Calculated properties

1. WC-type NbN in P-6m2, +0.5% biaxial strain in the (0001) plane: DFT-PBE lattice parameter a 2.974 angstrom, cell length c 2.876 angstrom, calculated density 8.056 g/cm^3, ⟨d_NN⟩ 2.240 angstrom, minimum distance from Nb to its nearest neighbors 2.240 angstrom, distance from Nb to its farthest first-shell neighbor 2.240 angstrom [experiment: unstrained NbN (P-6m2): a = 2.94, c = 2.79 Å (diffraction); unstrained NbN (δ, cubic, Fm-3m): density = 8.3 g/cm³]
2. In3Cu5O4 in C2/m: DFT-PBE lattice parameter a 7.934 angstrom, b-axis length 5.967 angstrom, cell length c 9.111 angstrom, calculated density 5.671 g/cm^3, ⟨d_NN⟩ 2.002 angstrom, β (conventional cell) 99.58 degrees